Computed values

Formula, Symmetry, Case, Theory, Remark, Result, measured
HfTiSe3Te, Pm, -, rVV10, -, V/N 26 Å³/atom, -
thortveitite (Sc₂Si₂O₇), -, "Sc-site Pd, 25% Pd", r²SCAN+rVV10, -, net magnetic moment of the simulation cell (spin only) 1 μ_B; largest local magnetic moment (spin contribution) 0.653 μ_B, -
Zr2PdAl3, R-3m, "Nb substituting for Zr, 1 in 8", optPBE-vdW, -, ΔE_sub 0.5 eV, -
ZrVN₂, P3m1, -, DFT-PBEsol, -, formation energy -1.5 eV/atom, -
ordered Sn₀.₅Ge₀.₁₈₇₅Si₀.₃₁₂₅, Pm, "Sn-site Pb (site 7 of 8), 1 in 16", DFT-r2SCAN, -, DOS within ~0.4 eV of E_F 0.101 states/eV per atom, -
VW₄O₁₂, I4/mmm, "neutral missing W atom, 34-atom cell", DFT-r2SCAN, -, "avg. 1NN radial relaxation around the defect (+ outward, − inward) 0.027 Å; maximum host-atom displacement 1.623 Å", -
Si₄CGe₃, P4̄m2, "Ge-site P (site 1 of 2), 1 in 12", DFT-HSE06, doubtful: it includes the strain energy of another functional's geometry, ΔE_sub -0.3 eV, -
Pd₂NiTe₂, Ibam, "(0 1 0)-oriented surface, 22.5 Å film", HISS, -, DOS within ~0.2 eV of E_F 0.413 states/eV per atom, -
CoSn₄, I4₁/acd, -, BEEF-vdW, doubtful: it includes the strain energy of another functional's geometry, formation energy 0.0 eV/atom, -
ScPt₂, Fddd, -, DFT-r2SCAN, -, DOS within ~0.4 eV of E_F 0.334 states/eV per atom, -
Mg₄Ag₃Sn, R3̄m, "neutral Mg antisite on the Sn site, 32-atom cell, from the pure elements", r²SCAN+D3(BJ), doubtful: it includes the strain energy of another functional's geometry, E_form 0.3 eV, -
La3Pt3Ge, P-1, -, r²SCAN+rVV10, -, DOS within ~0.4 eV of E_F 0.704 states/eV per atom, -
HfCrFeAl, F4̄3m, -, DFT-HSE06, doubtful, net spin moment 0.8 Bohr magnetons per atom, -
Ga2PbBr6, R3, "Ge substituting for Ga (site 1 of 2), 1 in 8", DD-r²SCANH, -, computed E_LUMO − E_HOMO 2.438 eV; net magnetic moment of the simulation cell (spin only) 1 μ_B; largest local magnetic moment (spin contribution) 0.270 μ_B, -
ThRhSb, F4̄3m, "Sb-site P, 1 in 8", DFT-r2SCAN, -, unit cell dimension a 6.669 Å; mean dopant–neighbour distance over the 4 closest atoms 2.868 Å; change in average atomic volume -1.518 %, -
Hg₃S₂Se, Cc, "(0 1 0)-oriented surface, 19.0 Å film", HISS, -, computed min. direct gap 1.096 eV, -
La3TiSb5, P63/mcm, "Ga substituting for Sb (8-fold site), 1 in 20", optPBE-vdW, doubtful: it includes the strain energy of another functional's geometry, ΔE_sub 1.1 eV, -
CsVCl₆, C2/m, "(0 1 0)-oriented surface, 10.3 Å film", DFT-HSE06, -, ionization potential 8.0 eV, -
Sr₄Zn₂Sb₃P, Cm, -, AM05, doubtful: it includes the strain energy of another functional's geometry, mixing enthalpy with respect to Ibam Sr₂ZnSb₂ and Ibam Sr₂ZnP₂ 18.76 meV atom⁻¹, -
Co₃Ag₂Cu₂, I4mm, -, MACE-MPA-0 (machine-learned potential), -, min. optical phonon freq. at Γ (imag. as negative) 63.56 cm^-1, -
orthorhombic perovskite LaVO₃, -, "(1 0 0)-oriented surface, 8.2 Å film", DFT-PBEsol, not the ground state, computed band gap 0.0 eV, bulk LaVO3 (Pnma): band gap = 1.1 eV (optical spectroscopy)
Ag2PdCoF6, P-1, "(110) surface, 12.8 Å film", DFT-r2SCAN, -, surface energy γ 0.7 J/m^2, -
BeHg₃S₄, I4̄2m, -, PET-OMat-S (machine-learned potential), -, bulk modulus K 58 GPa, -
Zr2Sn, I4/mcm, "neutral Sn vacancy, 24-atom cell, Zr-rich", DFT-PBEsol, -, E_form 1.5 eV, -